DFT results

We ran HSE06@PBE on rhenium nitride tetrachloride [I4] (+2.4% uniaxial strain along [001]) and found that its calculated smallest valence-to-conduction band gap at the same k-point is 2.306 eV. Experiment gives GaAl2N3 (alloy, P63mc) a band gap of 4.87 eV (film, optical transmittance and reflectance). When GaAl2N3 [I-4m2] is calculated with HSE06@PBE, the calculated smallest valence-to-conduction band gap at the same k-point is 4.574 eV. In experiments on WSe2 (2H, P63/mmc), the smallest direct gap is 1.71 eV (77 K, A exciton transition energy, exciton binding not added). We ran DFT (PBEsol) on 3R-tungsten diselenide and found that its calculated smallest valence-to-conduction band gap at the same k-point is 1.701 eV. When AlBAs$_{2}$ [I2$_{1}$2$_{1}$2$_{1}$] (-3% uniaxial strain along [001], other dimensions held) is calculated with PBEsol+D3(BJ), the calculated smallest valence-to-conduction band gap at the same k-point is 0.544 eV. When niobium oxide diiodide [C2] is calculated with PBE0@PBE, the calculated smallest valence-to-conduction band gap at the same k-point is 2.414 eV. We ran HSE06@PBE on NaLiNb$_{2}$O$_{6}$ [R3] (+2% uniaxial strain along [0001]) and found that its calculated smallest valence-to-conduction band gap at the same k-point is 5.122 eV. When trirutile-type lithium hexafluorotitanate (-3% biaxial strain in the (001) plane) is calculated with hybrid DFT (HSE06), the calculated smallest valence-to-conduction band gap at the same k-point is 6.689 eV. When Ge9Si [R3m] (+1% uniaxial strain along [11-20]) is calculated with GFN1-xTB (tight binding) (remark: doubtful: the gap is so narrow that the bands may be crossed or inverted), the calculated smallest valence-to-conduction band gap at the same k-point is 0.023 eV. Experimentally, unstrained InS (Pnnm) has a smallest direct gap of 2.45 eV (single crystal, 290 K, electroreflectance). When InS [P-6m2] (+1.5% biaxial strain in the (0001) plane) is calculated with B3PW91, the calculated smallest valence-to-conduction band gap at the same k-point is 1.583 eV. We ran PBE0@PBE on MgZn$_{6}$O$_{7}$ [Cm] (+1.5% biaxial strain in the (001) plane) and found that its calculated smallest valence-to-conduction band gap at the same k-point is 3.261 eV. When In4TeSeS2 [#156] is calculated with DFT (LDA) (remark: doubtful: the gap is so narrow that the bands may be crossed or inverted), the calculated smallest valence-to-conduction band gap at the same k-point is 0.095 eV. Experimentally, unstrained W0.5Mo0.5Se2 (alloy, P63/mmc) has a smallest direct gap of 1.56 eV (optical absorption at room temperature). We ran rev-vdW-DF2 on ordered W$_{0.5}$Mo$_{0.5}$Se$_{2}$ [P$\bar{3}$m1] (+3% biaxial strain in the (0001) plane) and found that its calculated smallest valence-to-conduction band gap at the same k-point is 1.003 eV. We ran GW (G0W0 from PBE) on potassium niobate [Pm$\bar{3}$m] (-2.4% uniaxial strain along [111], other dimensions held) and found that its calculated smallest valence-to-conduction band gap at the same k-point is 3.080 eV. We ran PBEsol+D3(BJ) on nitratine (sodium nitrate) (at 8 GPa) and found that its calculated smallest valence-to-conduction band gap at the same k-point is 3.406 eV. As measured, PbSe0.5Te0.5 (alloy, Fm-3m) has a band gap of 0.3 eV (300 K, optical gap). When ordered PbSe$_{0.5}$Te$_{0.5}$ [P3m1] is calculated with DFT (PBE), the calculated smallest valence-to-conduction band gap at the same k-point is 1.124 eV. When Pb$_{2}$TiSnO$_{6}$ [P4mm] (+2% biaxial strain in the (001) plane) is calculated with DFT (LDA), the calculated smallest valence-to-conduction band gap at the same k-point is 1.806 eV.